Simulation summary

* aluminium arsenide: PBEsol average lattice thermal conductivity at 300 K 72.93 W/mK, lattice thermal conductivity (κxx + κyy + κzz)/3 at 300 K with one isotope per element 72.93 W/mK; vs experiment: thermal conductivity 0.91 W/(cm K)
* GaInN2 (space group R-3m, #166): PW91 theoretical E_gap 0.59 eV; vs experiment: In0.5Ga0.5N (alloy, wurtzite, P63mc): band gap 1.75 eV (film, 295 K, optical absorption)